Computed values

According to r2SCAN, Nb4MoGa [P4/mcc] has a computed band gap of 0.0 eV. At the MEAM (force field) level, Co₇Fe [#65] (remark: without LO-TO splitting) shows a highest zone-center phonon of 302 cm⁻¹. At the SCAN+rVV10 level, PtRu₂Nb [#123] shows a volume of 14 Å³ per atom. According to PET-MAD-S 1.6 (machine-learned potential), eta-Sn₄Au [#68] (Ccce (Ccca) before relaxation) has a formation energy of 0.0 eV per atom. When Sn4Au (phase not stated) is measured, the formation enthalpy is -9.25 kcal/mol (298.15 K). According to r2SCAN, SnHg₂S₂Te [#139] (P = 3 GPa) has a lattice constant a of 4.187 Å, a lattice constant c of 16.33 Å, a density of 8.256 g/cm³, a mean distance to the nearest neighbour of 2.643 Å, a shortest distance from Sn to its first shell of neighbours of 2.723 Å and a longest distance from Sn to its first shell of neighbours of 2.960 Å. According to PBEsol, MgSiS₃ [#15] has a volume of 20 Å³ per atom. At the r2SCAN level, CoPtO₂ delafossite (uniaxial strain ε = +3% along [0001]) shows a density of states within about 0.2 eV of the Fermi level of 0.223 states/eV per atom, an energy relative to the unstrained cell of 16.73 meV/atom and a uniaxial stress, positive in tension of 17.05 GPa. At the HSE06 level, GaIn₂BNP₃ [#1] (ε_biax = +2% in the (010) plane) shows a computed band gap of 0.8 eV. According to PBEsol, CoMgC₄N₄Se₄ [#82] has a magnetic moment of 0.2 μB per atom. At the r2SCAN level, HgSn₄Se₂Te₃ [#160] shows a volume of 29 Å³ per atom. According to HSE06, Co₂Nb [#194] (ε_biax = +0.8% in the (0001) plane) has a density of states within about 0.4 eV of the Fermi level of 0.512 states/eV per atom, a spin polarisation near the Fermi level of -8.59 % and a largest spin moment on one atom of 2.050 μB. At the r2SCAN level, MgIr2Se6 [Cmmm] shows a volume of 22 Å³ per atom. According to HSE06, SnPd₅Mg [#123] has a bulk modulus of 130 GPa. At the r2SCAN level, C14H14N4O4 [P-1] (+4.5% biaxial strain in the (100) plane, other dimensions held) (remark: doubtful) shows an electron effective mass of 6.07 electron masses. At the DD-r2SCANH level, C8H6S2 [P21/c] shows a computed band gap of 4.7 eV. According to HSE06, Mg₃Be₂Se₂Te₃ [#160] (ε_biax = -2% in the (0001) plane) has a computed smallest direct gap of 2.123 eV, a hole mass (harmonic mean over directions) of 0.453 m_e, an energy relative to the unstrained cell of 5.949 meV/atom and a mean in-plane stress, positive in tension of -1.888 GPa. At the MS0 level, Mg2LuBiO6 [R3] shows an electron effective mass of 0.47 electron masses. According to GFN1-xTB (tight binding), niobium(IV) selenide [#205] has a transverse speed of sound in a polycrystal of 1.805 km/s and an elastic Debye temperature of 224.5 K. As measured, NbSe2 (P63/mmc) has a Debye temperature of 210 K. According to r2SCAN+D3(BJ), Sn₃Nb₂S₁₀ [#12] has a shortest distance from Nb to its first shell of neighbours of 2.307 Å and a longest distance from Nb to its first shell of neighbours of 2.683 Å. At the HSE06+D3 level, C₇H₆N₄O [#2] shows a density of 1.414 g/cm³, a mean distance to the nearest neighbour of 1.206 Å, a lattice constant a of 4.200 Å, a lattice constant b of 8.064 Å, a lattice constant c of 11.75 Å and a mean distance from the O site to its 2 nearest neighbours of 1.367 Å. According to r2SCAN, Pb₂SnSTe₂ [#12] has a formation energy of -0.4 eV per atom. According to PBEsol, Fe₂Te [#12] (remark: doubtful) has a density of states within about 0.4 eV of the Fermi level of 0.906 states/eV per atom. At the RPA@r2SCAN level, D022 titanium trialuminide shows a formation energy of -0.4 eV per atom. Experiment gives it a formation enthalpy of -147.7 kJ/mol (298 K, direct reaction calorimetry). At the MACE-MPA-0 (machine-learned potential) level, HgPbCaO₂Cl₂ [#8] shows a formation energy of -1.6 eV per atom.